* MgTi2O4 in No. 227: PET-OMat-S (machine-learned potential) volume 11 Å³ per atom
* ZrV3 in No. 225, at the lattice parameters of TiV3: r²SCAN density of states within about 0.2 eV of the Fermi level 1.425 states/eV per atom, mean Fermi velocity 3.806 10⁵ m/s, Drude plasma energy (mean over directions) 6.464 eV, resistivity times mean free path, ρλ (mean over directions) 5.103 10⁻¹⁶ Ω m²
* ordered SiTe1.5S0.5 in No. 8: LDA (remark: doubtful: the gap is so narrow that the bands may be inverted) mean electron effective mass 0.44 electron masses
* Ti2HfCN2 in No. 44, at the lattice parameters of Ti2NbCN2: HSE06 density of states within about 0.2 eV of the Fermi level 0.268 states/eV per atom
* SrFeCoSi2 in No. 119: r²SCAN lattice constant a 3.975 Å, lattice constant c 10.58 Å, density 5.134 g/cm³, mean distance to the nearest neighbour 2.438 Å, shortest distance from Co to its first shell of neighbours 2.237 Å, longest distance from Co to its first shell of neighbours 2.237 Å
* RuCoAl in No. 63, biaxially strained by -1.6% in the (001) plane: r²SCAN density of states within about 0.2 eV of the Fermi level 0.683 states/eV per atom, spin polarisation near the Fermi level -45.97 %, largest spin moment on one atom 2.057 μB, energy relative to the unstrained cell 8.267 meV/atom, mean in-plane stress, positive in tension -6.372 GPa
* lanthanum oxytelluride (La2O2Te) in No. 139: LAK volume 23 Å³ per atom [experiment: volume = 22.26 Å³/atom (diffraction)]
* α-silver aluminum oxide, biaxially strained by +1.6% in the (0001) plane: PBEsol (remark: without LO-TO splitting) highest zone-center phonon frequency 684 cm⁻¹ [experiment: unstrained AgAlO2 (3-layer polytype, R-3m): highest zone-centre phonon = 711 cm⁻¹ (powder, Raman)]
* Na3LiSr2O4 in No. 8: mTASK mean electron effective mass 0.51 electron masses
* Zr2CN4 in No. 164: PET-OMAD-S (machine-learned potential) shear modulus (Hill average) 27.47 GPa, Young's modulus (Hill average) 78.09 GPa, elastic constant C11 235.8 GPa, elastic constant C12 148.6 GPa, elastic constant C13 103.5 GPa, elastic constant C33 314.4 GPa
* CuZn3Te4 in No. 215, biaxially strained by -1% in the (110) plane: HSE06 (remark: doubtful: the k-mesh, or the interpolation on it, may be too coarse) density of states within about 0.2 eV of the Fermi level 0.381 states/eV per atom
* Si3Ge2Sn in No. 119: PBEsol elastic constant C44 56.33 GPa, Poisson's ratio (Hill average) 0.243, Vickers hardness (empirical estimate) 6.899 GPa, longitudinal speed of sound in a polycrystal 5.667 km/s, transverse speed of sound in a polycrystal 3.300 km/s, elastic Debye temperature 383.4 K
* PdAl in R-3m: PBEsol volume 14 Å³ per atom
* Cd2SnSe2S2 in No. 42: PBEsol (remark: doubtful) static dielectric constant 10
* AlBN2 in No. 6, biaxially strained by -1.5% in the (100) plane: PBEsol on HSE06 bands + SOC (remark: doubtful) electron mobility at 300 K (normal to the strained plane) 95.25 cm²/(V s)
* LiThNSe in R-3m: HSE06 formation energy -1.8 eV per atom